{"compound": "Ni4SiGe3", "space_group": "Pmn2_1, No. 31", "system": "-3% uniaxial strain along [001]", "method": "DFT-PBEsol", "density of states within about 0.4 eV of the Fermi level [states/eV per atom]": 0.281, "uniaxial stress, positive in tension [GPa]": -3.992}
{"compound": "ZrMn6Sn6", "space_group": "P6/mmm, No. 191", "method": "DFT (LDA)", "remark": "doubtful: the average over energy may be far from the value at the Fermi level itself, and can even change the other way", "density of states within about 0.4 eV of the Fermi level [states/eV per atom]": 0.592, "spin polarisation near the Fermi level [%]": 1.50}
{"compound": "HfZrNb2O8", "space_group": "P2/m, No. 10", "system": "+1.6% uniaxial strain along [001]", "method": "PW91", "remark": "doubtful", "density of states within about 0.4 eV of the Fermi level [states/eV per atom]": 0.634}
{"compound": "ScAuGe", "space_group": "P4_222, No. 93", "method": "DFT-PBEsol", "density of states within about 0.4 eV of the Fermi level [states/eV per atom]": 0.675, "energy relative to the F-43m order [meV/atom]": 419.0}
{"compound": "TaSiCSn", "space_group": "P3m1, No. 156", "method": "rev-vdW-DF2", "density of states within about 0.4 eV of the Fermi level [states/eV per atom]": 0.568}
{"compound": "HfZr2NbO8", "space_group": "P-4m2, No. 115", "system": "at 12 GPa", "method": "DFT-PBEsol", "remark": "doubtful", "density of states within about 0.4 eV of the Fermi level [states/eV per atom]": 0.250}
{"compound": "Hf2Zr5N7", "space_group": "C2/m, No. 12", "system": "-1.2% biaxial strain in the (010) plane", "method": "DFT-PBEsol", "density of states within about 0.4 eV of the Fermi level [states/eV per atom]": 0.308, "energy relative to the unstrained cell [meV/atom]": 5.809, "mean in-plane stress, positive in tension [GPa]": -6.611}
{"compound": "Ta5MoN6", "space_group": "Pmm2, No. 25", "method": "revTPSS", "density of states within about 0.4 eV of the Fermi level [states/eV per atom]": 0.192}
{"compound": "ZrSc5N6", "space_group": "C2/m, No. 12", "method": "LDA (VWN)", "density of states within about 0.4 eV of the Fermi level [states/eV per atom]": 0.127}
{"compound": "TaNb3V2N6", "space_group": "P3m1, No. 156", "system": "+1.5% biaxial strain in the (0001) plane, other dimensions held", "method": "DFT-PBEsol", "density of states within about 0.4 eV of the Fermi level [states/eV per atom]": 0.190}
{"compound": "Cr2MnSb3", "space_group": "P-3m1", "system": "+1% biaxial strain in the (0001) plane, other dimensions held", "method": "DFT-PBEsol", "density of states within about 0.4 eV of the Fermi level [states/eV per atom]": 0.625, "spin polarisation near the Fermi level [%]": 10.44, "largest spin moment on one atom [μB]": 2.849, "energy relative to the unstrained cell [meV/atom]": 2.340, "mean in-plane stress, positive in tension [GPa]": 1.994}
{"compound": "Sb4AlGaN3P3", "space_group": "P3m1", "system": "on the lattice of In4AlGaN3P3", "method": "PW91", "density of states within about 0.4 eV of the Fermi level [states/eV per atom]": 0.294}
{"compound": "NaSbSTe", "space_group": "Pmm2, No. 25", "method": "RPBE", "density of states within about 0.4 eV of the Fermi level [states/eV per atom]": 0.214}
{"compound": "CaZrIr6Si4", "space_group": "P6/mmm, No. 191", "method": "DFT (LDA)", "density of states within about 0.4 eV of the Fermi level [states/eV per atom]": 0.362}
{"compound": "thiospinel CuTi2S4", "space_group": "Fd-3m", "method": "DFT-PBE", "remark": "doubtful", "density of states within about 0.4 eV of the Fermi level [states/eV per atom]": 0.480}
{"compound": "WReS4", "space_group": "P-3m1, No. 164", "method": "PBE+D3(BJ)", "remark": "doubtful", "density of states within about 0.4 eV of the Fermi level [states/eV per atom]": 0.446}
{"compound": "RuIrCo", "space_group": "P3m1, No. 156", "system": "-1% uniaxial strain along [11-20]", "method": "AM05", "density of states within about 0.4 eV of the Fermi level [states/eV per atom]": 1.208, "largest spin moment on one atom [μB]": 1.299}
{"compound": "FeSn2", "space_group": "Fmmm, No. 69", "method": "DFT-r2SCAN", "density of states within about 0.4 eV of the Fermi level [states/eV per atom]": 0.391, "largest spin moment on one atom [μB]": 2.450, "expt.": "FeSn2 (I4/mcm): ordered moment = 1.7 μB (for Fe, 5 K, magnetic structure in MAGNDATA)"}
{"compound": "CoAgNi", "space_group": "P3m1, No. 156", "method": "DFT-PBEsol", "remark": "doubtful", "density of states within about 0.4 eV of the Fermi level [states/eV per atom]": 1.112, "largest spin moment on one atom [μB]": 1.732}
{"compound": "hP12-WB2", "space_group": "P6_3/mmc, No. 194", "system": "at 8 GPa", "method": "DFT-PBEsol", "density of states within about 0.4 eV of the Fermi level [states/eV per atom]": 0.258}
{"compound": "SnSi7C4Ge4", "space_group": "P3m1, No. 156", "system": "+0.8% biaxial strain in the (0001) plane", "method": "DFT-PBE", "density of states within about 0.4 eV of the Fermi level [states/eV per atom]": 0.118}
{"compound": "NbW3S8", "space_group": "Cm, No. 8", "system": "-3% uniaxial strain along [010]", "method": "LAK", "density of states within about 0.4 eV of the Fermi level [states/eV per atom]": 0.286}
{"compound": "C14 Laves phase TiFe2", "space_group": "P6_3/mmc, No. 194", "system": "+2.4% uniaxial strain along [0001]", "method": "DFT-PBEsol", "remark": "doubtful", "density of states within about 0.4 eV of the Fermi level [states/eV per atom]": 1.190, "spin polarisation near the Fermi level [%]": -7.27, "largest spin moment on one atom [μB]": 1.613, "expt.": "TiFe2 (P63/mmc): ordered moment = 1.4 μB (for Fe, the largest, on the 6h site, at 4 K)"}
{"compound": "CuO", "space_group": "P6_3/mmc, No. 194", "system": "at 0.5 GPa", "method": "DFT (LDA)", "remark": "doubtful: it relaxed to a cell whose proportions differ from the given one's by over 8%", "density of states within about 0.4 eV of the Fermi level [states/eV per atom]": 0.947}
{"compound": "Ge7C", "space_group": "C2/m, No. 12", "method": "DFT-PBEsol", "density of states within about 0.4 eV of the Fermi level [states/eV per atom]": 0.121}
{"compound": "MoReS4", "space_group": "P-3m1, No. 164", "system": "at 1 GPa", "method": "rev-vdW-DF2", "density of states within about 0.4 eV of the Fermi level [states/eV per atom]": 0.443}
{"compound": "ZrAl5C6", "space_group": "C2/m, No. 12", "system": "+3% shear strain between [010] and [001]", "method": "DFT-PBE", "density of states within about 0.4 eV of the Fermi level [states/eV per atom]": 0.525, "energy relative to the unstrained cell [meV/atom]": 1.745, "shear stress [GPa]": 1.773}
{"compound": "Sn2Mo2SSe7", "space_group": "P3m1, No. 156", "method": "DFT (LDA)", "density of states within about 0.4 eV of the Fermi level [states/eV per atom]": 0.366}
{"compound": "VMo3Ge4Si4", "space_group": "Imm2, No. 44", "system": "-1.2% biaxial strain in the (001) plane", "method": "DFT-PBEsol", "density of states within about 0.4 eV of the Fermi level [states/eV per atom]": 0.297}
{"compound": "TiMo2C3", "space_group": "P-6m2, No. 187", "system": "+1.5% biaxial strain in the (0001) plane", "method": "DFT-PBEsol", "density of states within about 0.4 eV of the Fermi level [states/eV per atom]": 0.461}
{"compound": "Ti2PdNiSi2", "space_group": "P21/m", "method": "RPBE", "remark": "doubtful: the average over energy may be far from the value at the Fermi level itself, and can even change the other way", "density of states within about 0.4 eV of the Fermi level [states/eV per atom]": 0.533}
{"compound": "MoPt2Si3", "space_group": "Pmc2_1, No. 26", "system": "+2% uniaxial strain along [100]", "method": "LAK", "density of states within about 0.4 eV of the Fermi level [states/eV per atom]": 0.188}